First-principles data

## 4H-gallium(II) selenide, nanosheet, 2L
DFT (LDA) results
calculated smallest direct gap: 1.468 eV
lab value: GaSe (P63mc): band gap = 3.0 eV (film, 2 layers, 77 K, scanning tunnelling spectroscopy)

## (10-10) C<sub>2</sub>SiSn surface in #186, 14.5 Å slab
DFT-PBE results
work function: 4.99 eV

## HfSe<sub>2</sub>Te<sub>2</sub>Zr in #10, nanosheet, 1 layer thick
DFT-r2SCAN results
remark: doubtful: it includes the strain energy of another functional's geometry
formation energy: -1.26 eV per atom

## SnSi in F-43m
GFN1-xTB (tight binding) results
shear modulus (Hill average): 23.53 GPa
Young's modulus (Hill average): 62.84 GPa
energy of mixing from Si and Sn in the Fd-3m structure: 230.7 meV/atom
Poisson's ratio (Hill average): 0.335
longitudinal speed of sound in a polycrystal: 4.625 km/s
transverse speed of sound in a polycrystal: 2.302 km/s

## GeO<sub>8</sub>Sn<sub>2</sub>Ti in #160
DFT-PBEsol results
formation energy: -1.80 eV per atom

## F<sub>8</sub>Mg<sub>3</sub>Zn in #71
DFT-PBEsol results
static dielectric constant: 6.0

## SnSi2Ge3 in P3m1, (11-20) surface, 4.1 Å film, hydrogen-capped
DFT-PBEsol results
ionization potential: 4.96 eV

## (11-20) AgAlCu<sub>2</sub>Li<sub>4</sub> surface in #166, 6.4 Å slab
PET-OMat-S (machine-learned potential) results
surface energy: 0.74 J/m²

## Al<sub>2</sub>AsInP<sub>2</sub> in #44, neutral As<sub>In</sub>, periodic cell with 30 atoms
DFT-PBEsol results
mean outward shift of the defect site's first shell of neighbours: -0.008 Å
largest shift of a host atom: 0.074 Å

## cotunnite-type CaH2 in Pnma, Bi substituting for Ca, 1 in 8
PET-OMat-S (machine-learned potential) results
substitution energy: 4.36 eV

## half-Heusler titanium nickel tin, neutral V<sub>Sn</sub>, periodic cell with 24 atoms
DFT-PBEsol results
mean outward shift of the defect site's first shell of neighbours: -0.008 Å
largest shift of a host atom: 0.019 Å

## trigonal In2GaAlSb4 in No. 156, In-site Zn (site 1 of 2), under -2.4% of biaxial strain in the (0001) plane (on the ordered crystal's own axes), 1 in 8
DFT-PBEsol results
substitution energy: -0.09 eV